Computed values

W₂MoGa (P4/nmm, tetragonal) was studied in DFT (r2SCAN), where its compression modulus equals 238 GPa.
Within r2SCAN+rVV10, the (110) face of Al₅As₃S₃ (I2₁2₁2₁, orthorhombic) is found to have an E_surf of 0.9 J m-2.
The (001) surface of CsMoTcO7 (Pma2) was studied in r2SCAN+U+rVV10, where its E_surf equals 0.1 J m-2.
Within r2SCAN+rVV10, In₂Te₂Se (Imm2, orthorhombic) is found to have a net spin moment of 0.0 μB/atom.
The (1̄12) face of LiCu₅Mg₃Zn₄Al₄Se₁₆ (P1, triclinic) was studied in DFT (r2SCAN), where its E_surf equals 0.5 J m-2.
Within r2SCAN+rVV10, the (112̄3) face of ordered SnTe₀.₁₂₅S₀.₈₇₅ (R3, rhombohedral) is found to have an E_surf of 0.4 J m-2.
Within DFT (r2SCAN), La10Al2N5 (P4/mmm) is found to have a calculated density of 6.06 g/cm^3, an energy above the convex hull of competing phases of 36 meV atom⁻¹, a cohesive energy (E_coh) of 5.18 eV per atom and an electronic density of states at the Fermi level N(EF) of 0.48 per eV per atom.
Within HSEsol, calcium ferrite-type CaAl₂O₄ is found to have an atomic volume of 9 Å³/atom. When CaAl2O4 (P21/c) is measured, the volume is 12.76 Å³/atom (diffraction).
Within r2SCAN+rVV10, Ba6Pt2Se (C2/m) is found to have a net spin moment of 0.0 μB/atom.
Mg2Mo3O8 (P63mc) was studied in DFT (r2SCAN), where its calculated density equals 5.42 g/cm^3, its energy above the convex hull of competing phases equals -57 meV atom⁻¹ and its cohesive energy (E_coh) equals 5.74 eV per atom.
Within DFT (r2SCAN), NiPt₄Te₄ (P2/m, monoclinic) is found to have an atomic volume of 21 Å³/atom.
Within DFT (r2SCAN), Ag2ZnBr2Cl2 (F-43m) is found to have an enthalpy of formation of -0.8 eV per atom.
Within r2SCAN+rVV10, SiTe₂ (I4₁/a, tetragonal) is found to have a G-modulus of 2 GPa and an E-modulus of 6 GPa.
Sr2VO4I (Pbcm) was studied in hybrid DFT (HSE06), where its calculated band gap equals 4.0 eV.
Within DFT (r2SCAN), the (101̄1) face of Hf₅Al₂C₃ (R3̄m, rhombohedral) is found to have an E_surf of 2.3 J m-2.
Sn₂Se₃ (Pnma, orthorhombic) was studied in r2SCAN+rVV10, where its net spin moment equals 0.0 μB/atom.
LiTcO₂F₄ (P4̄2₁m, tetragonal) was studied in r2SCAN+rVV10, where its net spin moment equals 0.0 μB/atom.
Within r2SCAN+rVV10, Na₁₀H(CH₃)(CN₂)₄ (P1̄, triclinic) is found to have a G-modulus of 23 GPa and an E-modulus of 58 GPa.
Within DFT (r2SCAN), CaCu₁₅ZnGa₁₅Te₃₂ (P1, triclinic) is found to have a G-modulus of 25 GPa and an E-modulus of 64 GPa.
The (011) face of K₂MgHg₂S₄ (Ibam, orthorhombic) was studied in r2SCAN+rVV10, where its E_surf equals 0.3 J m-2.
Within r2SCAN+rVV10, Gd2O5 (C2/m) is found to have a highest magnetic moment on any atom of 6.84 μB, a spontaneous magnetization of 0.00 T and a min(E_non-FM) − EFM of -6 meV per magnetic atom.
The (010) face of ZrGe₂ (Cmcm, orthorhombic) was studied in DFT (r2SCAN), where its WF equals 4.2 eV.
Sn₂Nb₂O₇ (C2/c, monoclinic) was studied in DFT (r2SCAN), where its G-modulus equals 27 GPa and its E-modulus equals 65 GPa.
T12-Si was studied in DFT (r2SCAN), where its net spin moment equals 0.0 μB/atom.
Within hybrid DFT (HSE06), RbInGa₂F₈ (Pmmn, orthorhombic) is found to have a calculated lowest direct bandgap of 4.31 eV and a calculated electronic band gap Eg with SOC included of 4.31 eV.
AgCrSe₂ (R3m, rhombohedral) was studied in hybrid DFT (HSE06), where its calculated band gap equals 1.2 eV. When it is measured, the band gap is 0.5 eV (ordered layered phase, single crystal, optical conductivity from reflectivity).
Within DFT (r2SCAN), Ni₂Pt₂As₅ (P6̄m2, hexagonal) is found to have a G-modulus of 38 GPa and an E-modulus of 103 GPa.
Within DFT (r2SCAN), the (0001) face of ZrTaPd₆ (P6₃/mmc, hexagonal) is found to have an E_surf of 1.7 J m-2.
Within hybrid DFT (HSE06), EuBi6Ge5Te15 (P31m) is found to have a calculated band gap of 1.1 eV.
The (130) face of Ti₃SiC (Cmcm, orthorhombic) was studied in DFT (r2SCAN) (remark: on (130), next to Si and Ti), where its energy of dissociatively adsorbed H₂ with adjacent fragments, using the r²SCAN functional equals -1.69 eV.
Within r2SCAN+rVV10, CsBa₃Si₄ (Pmmn, orthorhombic) is found to have a calculated density of 4.20 g/cm^3, a cohesive energy (E_coh) of 3.76 eV per atom and an electronic density of states at the Fermi level N(EF) of 0.342 per eV per atom.
Cs2HgSe (Fm-3m) was studied in r2SCAN+rVV10, where its enthalpy of formation equals -1.0 eV per atom.